## LiPr2C2N4F3 in C2/c
DFT (r2SCAN) results
formation energy: -2.06 eV atom⁻¹

## Pd5Ge2 in P4/mmm
DFT (r2SCAN) results
formation energy: -0.42 eV atom⁻¹

## Zr3AlN2 in P63/mmc
r²SCAN+rVV10 results
formation energy: -1.50 eV atom⁻¹

## AlSiCN in Pmn21
hybrid DFT (HSE06) results
formation energy: -0.84 eV atom⁻¹

## In15Ge16ReTe48 in C2
r²SCAN+rVV10 results
formation energy: -0.24 eV atom⁻¹

## Sr23Ca8HoO32 in P4/mmm
r²SCAN0 results
formation energy: -2.98 eV atom⁻¹

## La3Se4 in I-43d
DFT (r2SCAN) results
formation energy: -2.31 eV atom⁻¹
experiment: formation enthalpy -1340 kJ/mol (298 K)

## Ba24Ge7ReO40 in I-4m2
r²SCANh results
formation energy: -2.70 eV atom⁻¹

## Mo2GaLiO8 in P-1
r²SCAN+rVV10 results
formation energy: -2.18 eV atom⁻¹

## Ca2Ba2P3 in C2/m
r²SCAN+rVV10 results
formation energy: -1.29 eV atom⁻¹

## TaTiCrO6 in P42nm
r²SCAN+U results
formation energy: -3.02 eV atom⁻¹

## Sn6SiO8 in F-43m
hybrid DFT (HSE06) results
formation energy: -1.54 eV atom⁻¹

## IrAs3 in Im-3
DFT (r2SCAN) results
formation energy: -0.49 eV atom⁻¹

## MnPr2N3 in Immm
r²SCAN+rVV10 results
formation energy: -1.31 eV atom⁻¹

## Zr4BN3 in Cmcm
DFT (r2SCAN) results
formation energy: -1.65 eV atom⁻¹

## In24CuAs7Se48 in P1
r²SCAN+rVV10 results
formation energy: -0.49 eV atom⁻¹